AuGa$_{2}$ (space group Fm$\bar{3}$m) was studied in r²SCAN, where its ρ(300 K) equals 10.2 μΩ·cm. Experimentally, it has a resistivity of 12.9 μΩ cm (293 K, quoted from Jan and Pearson). AuCu3-type YIn$_{3}$ was studied in r²SCAN, where its ρ(300 K) equals 13.2 μΩ·cm. When YIn3 (Pm-3m) is measured, the resistivity is 8 μΩ cm (single crystal, 295 K, four-wire resistance). Within GGA-PBEsol, rock-salt TiC (biaxial ε$_{∥}$ = -0.8%, (001) plane) is found to have a ρ(300 K) of 11.8 μΩ·cm. As measured, unstrained TiC (Fm-3m) has a resistivity of 52 μΩ cm. Within GGA-PBEsol, YTe (space group P$\bar{6}$m2) is found to have a ρ(300 K) of 55.9 μΩ·cm.